Computed values

[r2SCAN+rVV10] BaSrMgBi2 (Cmc21): volume = 36.9 Å³ per atom
[r2SCAN] BaAuSn (P-6m2): volume = 31.3 Å³ per atom
[r2SCAN+rVV10] C9H16N2O3 (P-1): volume = 8.1 Å³ per atom
[r2SCAN] Y2AuAl (Amm2): volume = 24.3 Å³ per atom
[r2SCAN] TiPd6In (P4/mmm): volume = 15.4 Å³ per atom
[r2SCAN+U] NaBaCr2F9 (P21/c): volume = 13.1 Å³ per atom [measured: volume = 13.15 Å³/atom (diffraction)]
[r2SCAN] Sc6Pt2O (P21/c): volume = 18.5 Å³ per atom
[r2SCAN] Mn3Ni4Ga (I4/mmm): volume = 12.2 Å³ per atom
[r2SCAN+rVV10] C12H28N12O2 (P-1): volume = 8.1 Å³ per atom [measured: volume = 8.55 Å³/atom (173 K, diffraction)]
[r2SCAN] CuAu14Al (Amm2): volume = 17.1 Å³ per atom
[r2SCAN] Au2In2Ga (P21/m): volume = 22.9 Å³ per atom
[r2SCAN] Hf6PdIn2 (P-62m): volume = 21.3 Å³ per atom
[r2SCAN] CaUS3 (Pnma): volume = 23.0 Å³ per atom
[r2SCAN+rVV10] KBiGa2I6 (R3): volume = 41.5 Å³ per atom
[r2SCAN] MoNi2Rh6 (C2/m): volume = 13.2 Å³ per atom
[r2SCAN] Sr3Au4P2 (C2/m): volume = 23.9 Å³ per atom
[r2SCAN+U] CuMn5(PO4)4 (P21): volume = 12.0 Å³ per atom
[r2SCAN+rVV10] C4H10CdCl4F6N2 (C2/c): volume = 11.9 Å³ per atom [measured: volume = 12.88 Å³/atom (293 K, diffraction)]
[r2SCAN] ZnGa4Al (C2/c): volume = 17.5 Å³ per atom
[r2SCAN] CePtAl4Ge2 (R-3m): volume = 20.2 Å³ per atom
[r2SCAN] TiMnC (P-62m): volume = 9.6 Å³ per atom
[r2SCAN+rVV10] C13H9N3O (Cc): volume = 9.8 Å³ per atom
[r2SCAN+rVV10] Cs4NpPu3Se8 (R-3m): volume = 33.7 Å³ per atom
[r2SCAN+U] Ba3Cu2HgO6 (P4/mmm): volume = 17.2 Å³ per atom